When Al₄BP₅ in R3m is calculated with PET-OMAD-S (machine-learned potential), the G_Hill is 46.26 GPa, the isotropic Young's modulus in the Voigt–Reuss–Hill (VRH) scheme is 118.5 GPa, the C11 is 149.6 GPa, the C12 is 58.68 GPa, the C13 is 50.72 GPa and the C33 is 195.6 GPa.

When BCo₂FO₃ in R-3c is calculated with HSE06 hybrid DFT (remark: not the ground state), the G_Hill is 17.18 GPa, the isotropic Young's modulus in the Voigt–Reuss–Hill (VRH) scheme is 48.36 GPa, the C11 is 168.9 GPa, the C12 is 88.46 GPa, the C13 is 64.34 GPa and the C33 is 84.28 GPa.

We ran MACE-MPA-0 (machine-learned potential) on Ba₂GeO₂S₂ in P2₁/m and found that its G_Hill is 18.23 GPa, its isotropic Young's modulus in the Voigt–Reuss–Hill (VRH) scheme is 46.92 GPa, its VRH Poisson's ratio is 0.287, its polycrystalline longitudinal sound velocity is 3.688 km/s, its transverse elastic wave velocity in the polycrystal is 2.016 km/s and its Debye temperature (elastic) is 233.8 K.

When MnNi₁₂Pd₃ in P4/mmm is calculated with PET-OMat-S (machine-learned potential), the G_Hill is 80.88 GPa, the isotropic Young's modulus in the Voigt–Reuss–Hill (VRH) scheme is 211.5 GPa, the C11 is 248.8 GPa, the C12 is 152.5 GPa, the C13 is 149.4 GPa and the C33 is 250.3 GPa.

We ran PET-OMat-S (machine-learned potential) on NiNa2CuO4 in P2/m and found that its G_Hill is 48.23 GPa, its isotropic Young's modulus in the Voigt–Reuss–Hill (VRH) scheme is 125.4 GPa, its VRH Poisson's ratio is 0.300, its polycrystalline longitudinal sound velocity is 6.093 km/s, its transverse elastic wave velocity in the polycrystal is 3.256 km/s and its Debye temperature (elastic) is 493.0 K.

When C₄FeN₆ in P4₂/mnm is calculated with PET-OMat-S+D3(BJ) (machine-learned potential), the G_Hill is 19.86 GPa, the isotropic Young's modulus in the Voigt–Reuss–Hill (VRH) scheme is 54.51 GPa, the C11 is 56.75 GPa, the C12 is 50.70 GPa, the C13 is 112.4 GPa and the C33 is 329.3 GPa.

We ran MACE-MPA-0 (machine-learned potential) on chalcopyrite cadmium germanium arsenide in I-42d and found that its G_Hill is 19.15 GPa, its isotropic Young's modulus in the Voigt–Reuss–Hill (VRH) scheme is 51.39 GPa, its C11 is 78.56 GPa, its C12 is 51.13 GPa, its C13 is 44.54 GPa and its C33 is 59.04 GPa. Measurements on it find a shear modulus of 29.5 GPa, a Young's modulus of 76.2 GPa, a C11 of 98 GPa (single crystal), a C12 of 59.6 GPa (chalcopyrite, single crystal, 290 K, ultrasonic wave velocity), a C13 of 59.6 GPa (single crystal) and a C33 of 86.6 GPa (single crystal).

When CoFe₁₄Pt in I4/mmm is calculated with EAM (force field), the G_Hill is 82.93 GPa, the isotropic Young's modulus in the Voigt–Reuss–Hill (VRH) scheme is 216.7 GPa, the C11 is 246.7 GPa, the C12 is 156.9 GPa, the C13 is 156.3 GPa and the C33 is 245.7 GPa.

When HfMoW2O10 in Cm is calculated with MACE-MPA-0 (machine-learned potential), the G_Hill is 64.90 GPa, the isotropic Young's modulus in the Voigt–Reuss–Hill (VRH) scheme is 172.3 GPa, the VRH Poisson's ratio is 0.328, the polycrystalline longitudinal sound velocity is 6.225 km/s, the transverse elastic wave velocity in the polycrystal is 3.151 km/s and the Debye temperature (elastic) is 430.7 K.

We ran MACE-MPA-0 (machine-learned potential) on Bi₂Cs₄KRb in P-62m and found that its G_Hill is 3.72 GPa, its isotropic Young's modulus in the Voigt–Reuss–Hill (VRH) scheme is 9.65 GPa, its largest normal-mode wavenumber at the simulation cell's Brillouin-zone center is 94.60 cm-1, its E − E(P-6m2 ordering) is -1.530 meV atom⁻¹, its VRH Poisson's ratio is 0.298 and its polycrystalline longitudinal sound velocity is 1.812 km/s.

We ran EAM (force field) on CoCu₃Pt₄ in P4/mmm and found that its G_Hill is 55.82 GPa, its isotropic Young's modulus in the Voigt–Reuss–Hill (VRH) scheme is 153.4 GPa, its C11 is 296.1 GPa, its C12 is 140.4 GPa, its C13 is 183.5 GPa and its C33 is 226.1 GPa.

We ran EAM (force field) on Cu₅Ni₃ in P4mm and found that its G_Hill is 59.83 GPa, its isotropic Young's modulus in the Voigt–Reuss–Hill (VRH) scheme is 158.4 GPa, its C11 is 192.9 GPa, its C12 is 127.5 GPa, its C13 is 129.8 GPa and its C33 is 190.2 GPa.

When Ba₄Bi₂S in I4/mmm is calculated with MACE-MPA-0+D3(BJ) (machine-learned potential), the G_Hill is 14.42 GPa, the isotropic Young's modulus in the Voigt–Reuss–Hill (VRH) scheme is 36.76 GPa, the VRH Poisson's ratio is 0.275, the polycrystalline longitudinal sound velocity is 2.935 km/s, the transverse elastic wave velocity in the polycrystal is 1.636 km/s and the Debye temperature (elastic) is 153.6 K.

We ran r2SCAN meta-GGA on Hf₆N₆S₂Te in P-31m and found that its G_Hill is 84.47 GPa, its isotropic Young's modulus in the Voigt–Reuss–Hill (VRH) scheme is 216.8 GPa, its C11 is 286.9 GPa, its C12 is 139.3 GPa and its C13 is 94.80 GPa.

We ran GGA-PBEsol on In₄PSb₃ in I-42m and found that its G_Hill is 22.75 GPa, its isotropic Young's modulus in the Voigt–Reuss–Hill (VRH) scheme is 58.88 GPa, its C11 is 68.05 GPa, its C12 is 37.41 GPa, its C13 is 37.60 GPa and its C33 is 67.57 GPa.

When lithium hexafluorostannate in P-31m is calculated with SevenNet-0 (machine-learned potential), the G_Hill is 33.52 GPa, the isotropic Young's modulus in the Voigt–Reuss–Hill (VRH) scheme is 83.95 GPa, the C11 is 94.66 GPa, the C12 is 31.50 GPa, the C13 is 39.36 GPa and the C33 is 98.88 GPa.

We ran BLYP+D3(BJ) on Mg₄SSe₃ in Pmm2 and found that its G_Hill is 17.24 GPa, its isotropic Young's modulus in the Voigt–Reuss–Hill (VRH) scheme is 46.56 GPa, its VRH Poisson's ratio is 0.350, its polycrystalline longitudinal sound velocity is 4.940 km/s and its transverse elastic wave velocity in the polycrystal is 2.370 km/s.

We ran MACE-MPA-0 (machine-learned potential) on HfK₂O₆Ru in Fm-3m and found that its G_Hill is 82.91 GPa, its isotropic Young's modulus in the Voigt–Reuss–Hill (VRH) scheme is 210.2 GPa, its C11 is 310.4 GPa, its C12 is 71.01 GPa, its C44 is 64.60 GPa and its VRH Poisson's ratio is 0.268.

When Ga3AlN3P in Imm2 (Cm order with 42% unlike pairs) is calculated with MACE-MPA-0+D3(BJ) (machine-learned potential), the G_Hill is 58.20 GPa, the isotropic Young's modulus in the Voigt–Reuss–Hill (VRH) scheme is 149.4 GPa, the largest normal-mode wavenumber at the simulation cell's Brillouin-zone center is 600.9 cm-1, the E − E(R3m ordering) is 12.69 meV atom⁻¹, the VRH Poisson's ratio is 0.283 and the Vickers hardness predicted by an empirical model is 8.788 GPa.

When Ti₂W₅ in C2/m is calculated with PET-OMat-S (machine-learned potential), the G_Hill is 76.43 GPa, the isotropic Young's modulus in the Voigt–Reuss–Hill (VRH) scheme is 205.7 GPa, the VRH Poisson's ratio is 0.346, the polycrystalline longitudinal sound velocity is 4.665 km/s, the transverse elastic wave velocity in the polycrystal is 2.266 km/s and the Debye temperature (elastic) is 299.7 K.

When C₃₂H₂₆N₂O₄ in P-1 is calculated with SevenNet-0+D3(BJ) (machine-learned potential) (remark: doubtful: it relaxed to a cell whose proportions differ from the given one's by over 8%), the G_Hill is 5.65 GPa, the isotropic Young's modulus in the Voigt–Reuss–Hill (VRH) scheme is 15.34 GPa and the VRH Poisson's ratio is 0.357.

We ran rigid-ion Morse (force field) on strontium oxide in P6₃/mmc and found that its G_Hill is 13.61 GPa, its isotropic Young's modulus in the Voigt–Reuss–Hill (VRH) scheme is 37.81 GPa, its ΔE relative to the B1 phase is 152.3 meV atom⁻¹, its VRH Poisson's ratio is 0.389, its polycrystalline longitudinal sound velocity is 4.276 km/s and its transverse elastic wave velocity in the polycrystal is 1.822 km/s. When SrO (Fm-3m) is measured, the shear modulus is 58.7 GPa. When SrO (cubic, Fm-3m) is measured, the Young's modulus is 143 GPa (polycrystal, 293 K) and the Poisson's ratio is 0.21 (293 K, polycrystal average from single-crystal data). When SrO (phase not stated) is measured, the transverse speed of sound is 3.584 km/s (80 K, Hill average of single-crystal elastic constants). When SrO (rock salt, Fm-3m) is measured, the longitudinal speed of sound is 5.674 km/s (single crystal, 300 K, Hill average from single-crystal constants, ultrasonic pulse).

We ran PET-OMAD-S (machine-learned potential) on Cd₂S₃SeSn₂ in R-3m and found that its G_Hill is 24.90 GPa, its isotropic Young's modulus in the Voigt–Reuss–Hill (VRH) scheme is 66.21 GPa, its C11 is 93.47 GPa, its C12 is 45.18 GPa, its C13 is 53.80 GPa and its C33 is 90.71 GPa.

When TaTi4W5 in P4/mmm is calculated with EAM (force field), the G_Hill is 99.83 GPa, the isotropic Young's modulus in the Voigt–Reuss–Hill (VRH) scheme is 261.6 GPa, the C11 is 326.8 GPa, the C12 is 182.4 GPa, the C13 is 180.9 GPa and the C33 is 323.9 GPa.

When Ag₅Y in C2/m (on the lattice of ScAg5) is calculated with SevenNet-0 (machine-learned potential), the G_Hill is 24.84 GPa, the isotropic Young's modulus in the Voigt–Reuss–Hill (VRH) scheme is 69.38 GPa, the VRH Poisson's ratio is 0.396, the polycrystalline longitudinal sound velocity is 3.921 km/s, the transverse elastic wave velocity in the polycrystal is 1.624 km/s and the Debye temperature (elastic) is 207.0 K.

We ran MACE-MPA-0 (machine-learned potential) on HfZr₇ in Immm and found that its G_Hill is 38.26 GPa, its isotropic Young's modulus in the Voigt–Reuss–Hill (VRH) scheme is 102.1 GPa, its VRH Poisson's ratio is 0.334, its polycrystalline longitudinal sound velocity is 4.570 km/s, its transverse elastic wave velocity in the polycrystal is 2.280 km/s and its Debye temperature (elastic) is 267.6 K.

We ran MACE-MPA-0 (machine-learned potential) on AgCS₃ in R-3c (remark: doubtful: it relaxed to a cell whose proportions differ from the given one's by over 8%) and found that its G_Hill is 7.92 GPa, its isotropic Young's modulus in the Voigt–Reuss–Hill (VRH) scheme is 22.43 GPa, its C11 is 63.37 GPa, its C12 is 46.02 GPa, its C13 is 34.64 GPa and its C33 is 50.23 GPa.

We ran PET-OMat-S (machine-learned potential) on In₂MoO₈Sb in Cmmm and found that its G_Hill is 70.86 GPa, its isotropic Young's modulus in the Voigt–Reuss–Hill (VRH) scheme is 185.7 GPa, its VRH Poisson's ratio is 0.311, its polycrystalline longitudinal sound velocity is 6.400 km/s, its transverse elastic wave velocity in the polycrystal is 3.354 km/s and its Debye temperature (elastic) is 479.5 K.

We ran MACE-MPA-0 (machine-learned potential) on Fe₂InTi in P4/mmm and found that its G_Hill is 72.24 GPa, its isotropic Young's modulus in the Voigt–Reuss–Hill (VRH) scheme is 182.4 GPa, its C11 is 215.8 GPa, its C12 is 49.15 GPa, its C13 is 107.4 GPa and its C33 is 202.7 GPa.

When BaCoFeP₂ in C2 is calculated with SevenNet-l3i5 (machine-learned potential), the G_Hill is 44.41 GPa, the isotropic Young's modulus in the Voigt–Reuss–Hill (VRH) scheme is 114.0 GPa, the largest normal-mode wavenumber at the simulation cell's Brillouin-zone center is 416.8 cm-1, the E − E(I-4m2 ordering) is -10.45 meV atom⁻¹, the VRH Poisson's ratio is 0.283 and the polycrystalline longitudinal sound velocity is 5.036 km/s.

When Al₂CoRu₂ in R3m is calculated with MACE-MPA-0 (machine-learned potential), the G_Hill is 83.89 GPa, the isotropic Young's modulus in the Voigt–Reuss–Hill (VRH) scheme is 217.0 GPa, the C11 is 302.7 GPa, the C12 is 120.7 GPa, the C13 is 97.66 GPa and the C33 is 337.0 GPa.

We ran GFN1-xTB (tight binding) on Rh₇Sn in Fm-3m and found that its G_Hill is 99.24 GPa, its isotropic Young's modulus in the Voigt–Reuss–Hill (VRH) scheme is 257.5 GPa, its C11 is 308.0 GPa, its C12 is 163.8 GPa, its C44 is 122.9 GPa and its VRH Poisson's ratio is 0.297.